1. trigonal YSnSbO6 [P321, trigonal]: DFT (r2SCAN) volume per atom 12.5 A^3/atom
2. hexagonal Sc5Si3 [P63/mcm, hexagonal]: DFT (PBE) volume per atom 19.7 A^3/atom
3. trigonal Tb2CdTl3 [P3m1, trigonal]: DFT (PBEsol) formation enthalpy -0.33 eV per atom
4. orthorhombic PdS2: hybrid DFT (HSE06) computed band gap 0.86 eV; vs experiment: band gap 0.7 eV